Formula & Symmetry & Case & Method & Remark & Calculated minimum direct band gap [eV] & experimental value \\
\hline
Zn₂SSe & R3m & - & HSE06@PBE & - & 2.348 & - \\
SnZnS₂ & P-6m2 & at 0.5 gigapascals & LDA & - & 0.628 & - \\
SnGe₂O₆ & C2 & -2.4% biaxial strain parallel to (001) & r²SCAN & - & 3.321 & - \\
MgZnSe₂ & R3m & +1.5% [0001] uniaxial strain & PBEsol & - & 1.520 & - \\
GeSb₂Se₄ & - & nanosheet & r²SCAN+rVV10 & - & 0.504 & - \\
CdZnSSe & P3m1 & - & LDA & - & 0.791 & Cd0.5Zn0.5S0.5Se0.5 (wurtzite, P63mc): band gap 2.45 eV (film, 300 K, optical transmission) \\
ZnIn₂Te₄ & I-4 & at 3 gigapascals & HSE06@PBE & - & 1.484 & ZnIn2Te4 (I-4) at ambient pressure: smallest direct gap 1.87 eV (reflectivity) \\
SnGeSSe & Pm & +3% biaxial strain parallel to (001) & GLLB-SC & - & 1.730 & - \\
CdSiCS & P3m1 & -0.5% [0001] uniaxial strain & GW (G0W0 from PBEsol) & - & 1.863 & - \\
InGaO₃ & I4/mcm & - & PBE0@PBE & - & 2.344 & InGaO3 (β-Ga2O3 type, C2/m): band gap 3.3 eV (approximate) \\
Ga₂TeSe & Cm & +3% shear deformation between [100] and [010] & r²SCAN+D3(BJ) & - & 1.166 & GaTe0.5Se0.5 (alloy, monoclinic, C2/m): band gap 1.8 eV (nanostructure, photoluminescence) \\
HfZrS₄ & - & nanosheet, in-plane strain: -1.5%, biaxial & PBE0@PBE & - & 2.710 & - \\
Ti2GeO6 & C2 & - & WC & - & 3.845 & - \\
NaH₄N₃C₃O₄ & P-1 & +2% [001] uniaxial strain & HSE06@PBE & - & 6.241 & unstrained NaH4N3C3O4 (P-1): optical gap 5.06 eV (powder, UV/Vis absorption edge) \\
In8SeS4Te3 & Cmm2 & - & rSCAN & doubtful: the gap is so narrow that the bands may be crossed or inverted & 0.079 & - \\
tetragonal GeO₂ & - & at 3 gigapascals & PBEsol+D3(BJ) & - & 1.724 & GeO2 (rutile, P42/mnm) at ambient pressure: band gap 4.68 eV \\
orthorhombic SnSe & Pnma & - & r²SCAN+rVV10 & - & 1.129 & smallest direct gap 1.2 eV (orthorhombic, 300 K) \\
zinc-blende GaP & F-43m & - & HSEsol & - & 2.447 & smallest direct gap 2.78 eV (zincblende, 300 K, at zone centre) \\
BiSb₃Se₂Te₄ & - & nanosheet, in-plane uniaxial ε = +1.6%, ⊥ shortest lattice translation, other dimensions kept constant & HSE06 & - & 1.280 & - \\
MoSeTe & - & nanosheet, in-plane strain: +1.5%, biaxial & LDA & - & 1.301 & - \\
AlB₆N₇ & Fmm2 & at 2 gigapascals & GFN1-xTB (tight binding) & - & 3.422 & - \\
Pb₂WO₅ & C2/m & - & HSE06@PBE & - & 4.352 & Pb2WO5 (C2/c): band gap 3.4 eV (powder, UV/Vis reflectance edge) \\
ZB GaAs & - & +3% shear deformation between [110] and [001] & GW (G0W0 from PBE) & - & 0.847 & unstrained GaAs (zincblende, F-43m): band gap 1.4 eV \\
ScGa2In3N6 & C2/m & - & WC & - & 1.467 & - \\
Ge₇SSe₃Te₃ & Cm & - & vdW-DF-cx & - & 0.448 & - \\
ZnAl₆SiN₈ & Pm & +1.5% equibiaxial strain in (010), other strain components zero & r²SCAN & - & 4.039 & - \\
InGa5N6 & P31m & +1% biaxial strain in the (10-10) plane & PBEsol & - & 1.220 & - \\
Cu₂MgSnS₄ & I-4 & +2% biaxial strain parallel to (001) & PBEsol & doubtful: the gap is so narrow that the bands may be crossed or inverted & 0.120 & Cu2MgSnS4 (I-4): band gap 1.55 eV (film, optical absorption) \\
alpha-Si₃N₄ & - & -3.6% biaxial strain parallel to (0001) & GFN1-xTB (tight binding) & - & 5.322 & unstrained Si3N4 (P31c): optical gap 5.6 eV (powder, diffuse reflectance edge) \\
K₃P & P6₃/mmc & +1.8% shear deformation between [1-100] and [0001] & PBE0 & - & 1.597 & - \\
β-Ge3N4 & P63/m & +1.5% biaxial strain in the (0001) plane, other dimensions held & PBE0@PBE & - & 3.753 & - \\
cubic CsPbF₃ & Pm-3m & +0.5% [111] uniaxial strain & PBE+D3(BJ) & - & 2.812 & - \\